When rhombohedral Nb1 W6 (space group R-3m) is calculated with MACE-MPA-0 (machine-learned potential), the volume per atom is 16.3 A^3/atom.

We ran PET-MAD-S 1.6+D3(BJ) (machine-learned potential) on rhombohedral Ga1 In3 N5 Sc1 (space group R3m) (-1.5% (0001) biaxial strain) and found that its strain-induced change in total energy is 6.041 meV per atom and its mean in-plane stress (negative in compression) is -4.589 GPa.

We ran DFT-r2SCAN on rhombohedral Ca1 Cl6 Ge1 Na2 (space group R3) (-2.25% biaxial strain parallel to (0001), zero out-of-plane strain) and found that its minimum optical phonon frequency ω_min at the Γ point (imaginary modes negative) is 79.72 cm-1, its mean high-frequency relative permittivity is 3.179, its mean long-wavelength refractive index is 1.783 and its birefringence n_∥ − n_⊥ relative to the optic axis is 0.011.

When hexagonal B1 Ca3 O3 P1 (space group P63/mmc) is calculated with mTASK, the m_e* is 1.07 m_e.

We ran DFT-HSE06 on cubic Mg2GeO4 (magnesium orthogermanate) (space group Fd-3m) (under uniaxial strain of -3% in the [001] direction) (remark: without LO-TO splitting) and found that its highest optical phonon frequency at Γ is 794 cm-1. In the lab, unstrained Mg2GeO4 (Fd-3m) shows a highest zone-centre phonon of 777 cm⁻¹ (powder, Raman).

We ran DFT-PBEsol on Cd4SnGeO8 (space group C2/m) (+0.5% biaxial strain in the (010) plane) and found that its minimum optical phonon frequency ω_min at the Γ point (imaginary modes negative) is 58.33 cm-1.

When tetragonal Al2 Ba1 Pt1 Si1 (space group I4mm) is calculated with DFT-PBEsol (remark: without LO-TO splitting), the highest optical phonon frequency at Γ is 317 cm-1.

We ran HSEsol on L12 CrPd3 (space group Pm-3m) (under +6.75% shear between [110] and [001]) (remark: not the ground state; without LO-TO splitting) and found that its highest optical phonon frequency at Γ is 250 cm-1.

We ran M06-2X on rhombohedral H2 Pd1 Sr1 (space group R-3m) and found that its theoretical smallest direct gap is 3.583 eV.

We ran SevenNet-0+D3(BJ) (machine-learned potential) on monoclinic SrHfO3 (strontium hafnate) (space group C2/m) and found that its E_f is -3.41 eV atom⁻¹. Measurements on SrHfO3 (monoclinic) find a formation enthalpy of -1783.6 kJ/mol (298 K).

We ran DFT-PBEsol on monoclinic MgMoO4 (magnesium molybdate) (space group P21/c) and found that its minimum optical phonon frequency ω_min at the Γ point (imaginary modes negative) is 14.30 cm-1, its mean high-frequency relative permittivity is 2.055 and its mean long-wavelength refractive index is 1.434. As measured, MgMoO4 (C2/m) has a refractive index of 1.84 (powder, at 589 nm, greatest principal value, grain immersion in white light).

When SrBa3S4 (space group R-3m) is calculated with DFT-r2SCAN (remark: without LO-TO splitting), the highest optical phonon frequency at Γ is 253 cm-1.